Calculations on the (11-20) facet of rhombohedral ordered ZnS₀.₅Se₀.₅ (R3m) (3.9 Å slab) with DFT (PBE) yield an electron affinity of 3.22 eV. Calculations on the (110) surface of PbSnTe2 (P4/mmm) (19.4 Å film) with DFT (PBE) yield an electron affinity of 3.64 eV. Calculations on orthorhombic Hf₂SnO₆ (C222) with DFT (PBEsol) yield a lattice constant a of 6.112 Å, a lattice constant b of 10.64 Å, a lattice constant c of 6.723 Å, a density of 4.343 g/cm³, a mean distance to the nearest neighbour of 1.936 Å and a mean distance from Sn to its 4 nearest neighbours of 1.930 Å. Calculations on rhombohedral Ga₃AlP₂As₂ (R3m) with DFT (PBE) yield a volume of 22.2 Å³/atom. With DFT (PBE), we obtain for C substituting for N in δ-WN (P-6m2) (1 in 18) a density of states within about 0.4 eV of the Fermi level of 0.498 states/eV per atom. With r2SCAN meta-GGA, we obtain for fluorite-type BaCl₂ a volume of 32.9 Å³/atom. In experiments on it, the volume is 32.95 Å³/atom (diffraction). Calculations on the (110) facet of tetragonal AlCu₂Ag₂ (I4mm) (8.4 Å slab) with PBE+D4 (remark: doubtful: it includes the strain energy of another functional's geometry) yield a surface energy of 1.57 J/m2. With MACE-MPA-0 (machine-learned potential), we obtain for the (111) facet of fcc Al (11.7 Å slab) a surface energy of 0.78 J/m2. In experiments on Al (fcc, Fm-3m), the mean surface energy is 1.1 J/m². With DFT-LDA, we obtain for orthorhombic NiCoSi₂ (Pmc2₁) (remark: doubtful: it includes the strain energy of another functional's geometry) a formation energy of -0.65 eV/atom. With DFT-LDA, we obtain for a neutral Mo-on-Te antisite (site 1 of 2) in trigonal Mo₂SSeTe₂ (P3m1) (calculated in a cell of 24 atoms) a net spin moment of the cell of 2 μB and a largest spin moment on one atom of 1.472 μB. With PBE+D3(BJ), we obtain for a two-dimensional (2D) nanosheet of monoclinic Sc₂Sb₂S₃Te₃ (Cm) (layer count 1) a cleavage energy of 0.36 J/m2. Calculations on a neutral Al-on-As antisite in Al5P4As (I-4) (40-atom cell) with r2SCAN meta-GGA yield a mean outward shift of the defect site's first shell of neighbours of 0.114 Å and a largest shift of a host atom of 0.173 Å. Calculations on P substituting for Se in SbSeI (Pnma) (1 in 8) with DFT-LDA (remark: doubtful: it includes the strain energy of another functional's geometry) yield a substitution energy of 1.67 eV. With DFT (PBEsol), we obtain for the (100) facet of orthorhombic MnCrNb₂P₂ (Pmn2₁) (3.5 Å slab) a mean distance to the nearest neighbour of 2.345 Å, a distance between the film's outermost nuclei of 2.261 Å and a shortest distance between two atoms of 2.247 Å. Calculations on a neutral In interstitial in In2GaN3 (P3m1) (36-atom cell) with DFT (PBE) (remark: doubtful: the moment doesn't fit the electron count, so bands are partly filled on this k-mesh) yield a net spin moment of the cell of 0.587 μB and a largest spin moment on one atom of 0.085 μB. With PET-OMAD-S (machine-learned potential), we obtain for orthorhombic SnCs₄Te₂S₂ (Cmm2) a volume of 42.8 Å³/atom. With PW91, we obtain for rhombohedral Si₇P (R-3m) (closely spaced dopants) (remark: doubtful) an interaction energy of the pair (negative for attraction) of 0.078 eV. Calculations on Cu substituting for Zn (site 2 of 5) in HgZn5SeTe5 (P3m1) (1 in 15) with DFT (PBEsol) yield a substitution energy of 1.03 eV. Calculations on trigonal HgCd₂SeTe₂ (P3m1) with rSCAN (remark: doubtful: it includes the strain energy of another functional's geometry) yield a formation energy of -0.49 eV/atom. Calculations on a neutral Se vacancy (next to 3 Cd and 1 Zn) in CdZnSe2 (R3m) (under +2% of biaxial strain in the (0001) plane ({111} on the underlying cubic axes), 28-atom cell) with DFT (PBEsol) yield a mean outward shift of the defect site's first shell of neighbours of -0.351 Å and a largest shift of a host atom of 0.661 Å. With SevenNet-l3i5 (machine-learned potential), we obtain for trigonal Pr₂O₃ (P-3m1) a formation energy of -3.30 eV/atom. Experiment gives it a formation enthalpy of -1810 kJ/mol (powder, 298.15 K, assessed solution calorimetry). With DFT (PBEsol), we obtain for the (11-20) facet of trigonal Ge₃SSeTe (P3m1) (5.9 Å slab) an electron affinity of 4.27 eV. With r2SCAN+D3(BJ), we obtain for a two-dimensional (2D) nanosheet of monoclinic GaIn₃Se₃S (Pm) (layer count 1) a cleavage energy of 0.26 J/m2. With rVV10, we obtain for an I-on-S substitution in orthorhombic ordered GeS₀.₅Se₀.₅ (Pmn2₁) (on 1 of 8 sublattice sites) a substitution energy of 0.87 eV. With HSE06@PBE, we obtain for the (11-20) surface of Cd2ZnTe3 (P3m1) (4.6 Å film) a computed band gap of 2.72 eV. With DFT (PBEsol), we obtain for the (0001) surface of A-type Lu2O3 (P-3m1) (11.4 Å film) an electron affinity of 2.93 eV. When Lu2O3 (Ia-3) is measured, the electron affinity is 2 eV. With DFT (PBE), we obtain for the (11-20) facet of hexagonal PbTaSe₂ (P-6m2) (5.2 Å slab) a surface energy of 0.78 J/m2. With HSE06@PBE, we obtain for a sheet of ZnSnI4Br2 a computed band gap of 2.03 eV. Calculations on a Ge-on-N substitution (next to 3 V) in rhombohedral Sb₃V₃N₈ (R3) (on 1 of 16 sublattice sites) with PET-OMat-S (machine-learned potential) yield a substitution energy of 1.54 eV. Calculations on the (010) facet of orthorhombic TlRbTe (Pnma) (5.1 Å slab) with DFT (PBEsol) yield an ionization potential of 2.88 eV. With DFT (PBE), we obtain for tetragonal Al₄Ga₂InScN₈ (I4mm) (remark: doubtful: the cell and its end members may not have kept one structure) an energy of mixing from ScGaAl2N4 and InGaAl2N4 in the P4mm structure of 14.81 meV/atom. With DFT-LDA, we obtain for monoclinic MnK₂Te₂ (C2/c) a largest spin moment on one atom of 4.634 μB.